Calculated properties

vacancy-ordered double perovskite cesium platinum iodide, (1 1 1) facet, 13.0 Å thick
functional: GGA-PBEsol
electron affinity: 4.8 eV

wurtzite cadmium telluride, (11-20) facet, 9.2 Å thick
functional: HSE06@PBE
electron affinity: 3.5 eV
expt.: CdTe (F-43m): electron affinity = 4.28 eV

high-temperature clinoenstatite (MgSiO3) [C2/c], (001) surface, 7.4 Å film
functional: GGA-PBEsol
electron affinity: 2.9 eV

GaAlIn4As6 [Cm], (0 1 0) facet, 6.3 Å thick
functional: GGA-PBE
electron affinity: 4.2 eV

GaInO3 [R-3], (0001) facet, 4.7 Å thick
functional: PBE+D3(BJ)
electron affinity: 3.9 eV

ZnPbSeTe [R3m], freestanding sheet, 1-layer-thick film
functional: DFT-LDA
remark: doubtful
electron affinity: 4.6 eV

InAl2AsBi2 [Cm], (0 1 0) facet, 6.7 Å thick
functional: GGA-PBEsol
electron affinity: 4.4 eV

ferroelectric orthorhombic zirconium dioxide, (1 0 0) facet, 10.5 Å thick
functional: HSE06@PBE
electron affinity: 3.1 eV
expt.: ZrO2 (phase not stated): electron affinity = 2.5 eV

zinc-blende cadmium sulphide [F-43m], (1 1 0) facet, 8.2 Å thick
functional: HSE06@PBE
electron affinity: 4.1 eV
expt.: CdS (P63mc): electron affinity = 4.5 eV (approximate value)

CGeSi6 [P3m1], (11-20) facet, 9.2 Å thick
functional: GGA-PBE
electron affinity: 4.5 eV

cuprite (copper(I) oxide), (1 1 1) facet, 4.9 Å thick
functional: revPBE
electron affinity: 4.2 eV
expt.: Cu2O (cuprite, Pn-3m): electron affinity = 3.1 eV (300 K, approximate value)

B3AlN4 [P3m1], (11-20) facet, 4.0 Å thick
functional: DFT-LDA
electron affinity: 3.9 eV

Sn2Ge2SSe3 [Pm], sheet, 2 layers
functional: rev-vdW-DF2
remark: doubtful
electron affinity: 4.3 eV

ZrMgN2 [R-3m], (11-20) facet, 6.4 Å thick
functional: GGA-PBEsol
electron affinity: 2.1 eV

B2AsSb [R3m], (11-20) facet, 3.5 Å thick
functional: HSE
electron affinity: 3.8 eV

Ga2SeS [P3m1], freestanding sheet, 2 monolayers
functional: r²SCAN
electron affinity: 3.7 eV

tetragonal yttrium oxyfluoride, (1 0 0) facet, 7.6 Å thick
functional: HSE06@PBE
electron affinity: 1.1 eV

InBP2 [R3m], (11-20) facet, 7.3 Å thick
functional: GGA-PBEsol
electron affinity: 4.5 eV

beta-germanium nitride [P6_3/m], (0001) facet, 4.6 Å thick
functional: HSE06@PBE
electron affinity: 5.5 eV

TiSiO4 [Cmmm], (100) surface, 9.5 Å film
functional: revTPSS
electron affinity: 6.7 eV

rhodium trifluoride (RhF3) [R-3c], (11-20) facet, 9.8 Å thick
functional: GGA-PBEsol
electron affinity: 6.9 eV

scandia (Sc2O3) [P-3m1], (0001) facet, 11.1 Å thick
functional: r²SCAN
electron affinity: 2.9 eV

In3PAs2 [Imm2], (010) surface, 12.7 Å film
functional: HSE
electron affinity: 3.7 eV

potassium hydride (KH) [Fm-3m], (0 0 1) facet, 11.2 Å thick
functional: GGA-PBEsol
remark: doubtful: the cell, or its vacuum, may be too small for this result
electron affinity: 0.7 eV

α-LiFeO2-type lithium indium oxide, (1 1 0) facet, 6.1 Å thick
functional: rVV10
electron affinity: 4.1 eV

Bi2AgS3Br [P2_1/m], (0 1 0) facet, 8.0 Å thick
functional: PBE+D3(BJ)
electron affinity: 4.4 eV

Ga5AsSb4 [Cm], (0 1 0) facet, 4.3 Å thick
functional: r2SCAN+rVV10
electron affinity: 3.9 eV

magnesium metagermanate (MgGeO3) [C2/m], (0 0 1) facet, 5.7 Å thick
functional: r²SCAN
electron affinity: 4.7 eV

2H β-gallium selenide, freestanding sheet, 3 monolayers
functional: HSE06@PBE
electron affinity: 3.7 eV
expt.: GaSe (phase not stated): electron affinity = 3.35 eV

molybdenum(VI) oxide-II [P2_1/m], freestanding sheet, 2 monolayers
functional: HSEsol
electron affinity: 6.7 eV
expt.: MoO3 (Pnma): electron affinity = 6.4 eV

Sn2GeSeTe2 [P2_1/m], (0 1 0) facet, 4.3 Å thick
functional: HSE06@PBE
electron affinity: 3.7 eV

ZnCdO2 [R3m], (11-20) facet, 5.0 Å thick
functional: DFT-LDA
electron affinity: 4.9 eV